Computed values

SCAN run on tantala (Ta2O5) (Cmmm), (001)-plane biaxial strain: +1.6%, cell clamped out of plane finished: calculated band gap = 2.56 eV [expt.: unstrained Ta2O5 (phase not stated): band gap 4.0 eV (approximate)]
DFT-PBEsol run on rock-salt beryllia finished: mean electronic relative permittivity = 3.695, long-wavelength refractive index (mean over directions) = 1.922, birefringence (extraordinary less ordinary index) = 0.000 [expt.: BeO (P63mc): electronic permittivity 2.95 (square of refractive index); BeO (bromellite, P63mc): size of the birefringence 0.015 (at 589 nm); BeO (hexagonal, P63mc): refractive index 1.72 (at 589 nm)]
MACE-MPA-0+D3(BJ) (machine-learned potential) run on Sn3ZnO4 (Pmm2), (001)-plane biaxial strain: -2.25%, cell clamped out of plane finished: energy relative to the unstrained cell = 9.363 meV/atom, mean in-plane stress, positive in tension = -3.809 GPa
PW91 run on CuInSn (I4mm), P = 3 GPa (remark: doubtful) finished: density of states within about 0.2 eV of the Fermi level = 0.477 states/eV per atom, mean Fermi velocity = 9.524 10⁵ m/s
PBE+U run on Cr8Ag5O16 (P-1) finished: volume = 13.0 Å³/atom
PBE+U run on LiNiF4 (Cmmm) (remark: doubtful) finished: hole mass (harmonic mean over directions) = 1.998 m_e
DFT-r2SCAN run on Ag2Tl3MnF9 (Pmc21) finished: largest spin moment on one atom = 2.930 μB
DFT-PBE run on TaNbC2 (Imma) finished: formation energy = -0.65 eV/atom
DFT-r2SCAN run on NiPd3 (Pm-3m) finished: density of states within about 0.2 eV of the Fermi level = 1.335 states/eV per atom, mean Fermi velocity = 2.946 10⁵ m/s, spin polarisation near the Fermi level = -67.52 %, largest spin moment on one atom = 1.030 μB
DFT-PBEsol run on Pd (Fm-3m) finished: volume = 14.5 Å³/atom [expt.: volume 14.75 Å³/atom (diffraction)]
DFT-PBE run on MgPt2 (Fd-3m) finished: formation energy = -0.55 eV/atom
DFT-PBEsol run on KLiTa2O6 (R32) finished: volume = 12.0 Å³/atom
PET-MAD-S 1.6 (machine-learned potential) run on scandium monocarbide (ScC) (Fm-3m), at the lattice parameters of NbC finished: longitudinal speed of sound in a polycrystal = 9.108 km/s, transverse speed of sound in a polycrystal = 4.627 km/s, elastic Debye temperature = 686.1 K
DFT-r2SCAN run on YLuSi2O7 (C2) finished: hole mass (harmonic mean over directions) = 2.555 m_e
DFT-PBE run on BaPbTi2O6 (Amm2) (remark: doubtful: it includes the strain energy of another functional's geometry) finished: formation energy = -2.66 eV/atom
r2SCAN+rVV10 run on Si5C7 (Amm2), P = 1.5 GPa finished: longest distance from C to its first shell of neighbours = 1.733 Å, change in volume = -4.795 %